Simulation summary

formula & symmetry & functional & result & measured \\
\hline
Ca2PbCl6 & P-6 & r²SCAN & ε_elec from r2SCAN 3.93 & - \\
KHgZn & Pnma & r²SCAN & V/N 27.3 Å3/atom & - \\
raspite (lead tungstate) & No. 14 & r²SCAN & formation energy from the elements -2.08 eV/atom & PbWO4 (I41/a): formation enthalpy -1121 kJ/mol (298 K) \\
Al2As2SeSn & No. 160 & r²SCAN & formation energy from the elements -0.49 eV/atom & - \\
Ba3Sb2B4Se10 & C2 & r2SCAN+rVV10 & formation energy from the elements -0.85 eV/atom & - \\
MnSiO3 & C2221 & r2SCAN+U & formation energy from the elements -2.64 eV/atom & MnSiO3 (rhodonite (triclinic pyroxenoid), P-1): formation enthalpy -1321 kJ/mol (298.15 K, calorimetry and phase equilibria) \\
cadmium manganese oxide (CdMnO3) & No. 148 & PBE & calculated band gap E_g 1.50 eV & - \\
KMnF5 & P4/m & r2SCAN+U & ρ 2.95 g/cm3; energy above the convex hull of competing phases 48 meV/atom & - \\
potassium chromium sulfide (KCr3S5) & No. 12 & r²SCAN & maximum local magnetic moment 2.80 Bohr magnetons; saturation magnetisation μ_0M_s 0.00 T; energy of the lowest non-ferromagnetic order relative to the ferromagnetic state -42.9 meV per magnetic atom & - \\
V3Al intermetallic & No. 123 & r²SCAN & calculated band gap E_g 0.00 eV & V3Al (A15, Pm-3n): band gap 0 eV (a metal, no gap) \\
zinc thorium tin bromide (ZnThSnBr8) & No. 82 & HSE06 & calculated smallest direct band-gap energy E_g,dir 4.05 eV & - \\
scandium cobalt aluminum silicide (Sc2CoAl4Si2) & No. 139 & r²SCAN & net spin moment 0.00 μ_B/atom & - \\
FRbSe2V2 & No. 123 & a test of r2SCAN's magnetic order (no splitting calculated) & HSE06 mean altermagnetic band splitting 0.000 eV & - \\
lanthanum gallium aluminum oxide (La2GaAlO6) & No. 14 & r²SCAN & formation energy from the elements -3.29 eV/atom & - \\
titanium gold carbide (Ti2AuC) & No. 194 & r²SCAN & formation energy from the elements -0.73 eV/atom & - \\
CaMgP2S6 & No. 146 & r²SCAN & calculated band gap E_g 3.12 eV & - \\
Sc3SiC & Pm-3m & r²SCAN & V/N 17.3 Å3/atom & - \\
TeO2 & P-421c & HSE06 & V/N 17.2 Å3/atom & TeO2 (P41212): volume 14.66 Å³/atom (diffraction) \\
Cs2CdBr4 (cesium tetrabromocadmate) & No. 40 & r2SCAN+rVV10 & net spin moment 0.00 μ_B/atom & - \\
AgCrP2S6 (silver chromium thiophosphate) & No. 13 & PBE & V/N 23.9 Å3/atom & volume 20.25 Å³/atom (293 K, diffraction) \\
F3O3RbTc2 & No. 43 & r2SCAN+rVV10 & ρ 4.64 g/cm3; energy above the convex hull of competing phases 183 meV/atom; E_coh per atom 4.95 eV/atom & - \\
calcium ruthenium germanide (CaRu3Ge2) & No. 191 & r²SCAN & maximum local magnetic moment 0.63 Bohr magnetons; saturation magnetisation μ_0M_s 0.00 T; spin polarization ratio at the Fermi energy (absolute value) 0.0 %; energy of the lowest non-ferromagnetic order relative to the ferromagnetic state -3 meV per magnetic atom & - \\
AgCuS (silver copper sulfide) & No. 63 & HSE06 & calculated smallest direct band-gap energy E_g,dir 1.89 eV & AgCuS (room-temperature orthorhombic (beta), Cmc21): band gap 1.25 eV (powder, 300 K, diffuse reflectance) \\
CsAg2In2Sn2 & R-3m & r²SCAN & formation energy from the elements -0.09 eV/atom & - \\